According to optB88-vdW, In2Pt2AgCd [P-4m2] has a density of electronic states g(E) within roughly 0.2 eV on either side of the Fermi level of 0.455 states/eV per atom.

According to rSCAN, In2Pd2MgBa [P-3m1] has a density of electronic states g(E) within roughly 0.2 eV on either side of the Fermi level of 0.533 states/eV per atom.

Experiment gives CoPdO2 (R-3m) a plasma energy of 0.285 eV (single crystal, along c, 295 K, polarized reflectance) and a plasma energy of 4.09 eV (single crystal, in the basal plane, Drude fit to the optical conductivity). According to DFT-r2SCAN, delafossite CoPdO2 [R-3m] has a density of electronic states g(E) within roughly 0.2 eV on either side of the Fermi level of 0.127 states/eV per atom, a directionally averaged bare plasma frequency of 3.777 eV, an ab-plane unscreened plasma frequency of 4.622 eV, a bulk resistivity × MFP, directional mean of 23.24 10⁻¹⁶ Ω m² and a ρλ perpendicular to the c-axis of 15.52 10⁻¹⁶ Ω m².

At the DFT-r2SCAN level, Ca2Pd3Si [R-3m] shows a density of electronic states g(E) within roughly 0.2 eV on either side of the Fermi level of 0.275 states/eV per atom, a directionally averaged bare plasma frequency of 4.027 eV, an ab-plane unscreened plasma frequency of 3.306 eV, an unscreened plasma frequency along c of 5.176 eV, a bulk resistivity × MFP, directional mean of 22.71 10⁻¹⁶ Ω m² and a ρλ perpendicular to the c-axis of 30.85 10⁻¹⁶ Ω m².

At the DFT (LDA) level, Sn2BiSbSe5 [R3m] shows a density of electronic states g(E) within roughly 0.2 eV on either side of the Fermi level of 0.118 states/eV per atom.

According to r2SCAN+D3(BJ)-ATM, AuTi3N [Pm-3m] has a density of electronic states g(E) within roughly 0.2 eV on either side of the Fermi level of 0.726 states/eV per atom, a spin polarization near the Fermi level of 57.25 % and a max. atomic spin moment ms of 0.250 Bohr magnetons.

At the DFT (LDA) level, Ag2MgSc3 [P4/mmm] shows a density of electronic states g(E) within roughly 0.2 eV on either side of the Fermi level of 1.062 states/eV per atom.

At the DFT (LDA) level, Ag3CdPt6 [Pm] shows a density of electronic states g(E) within roughly 0.2 eV on either side of the Fermi level of 0.651 states/eV per atom.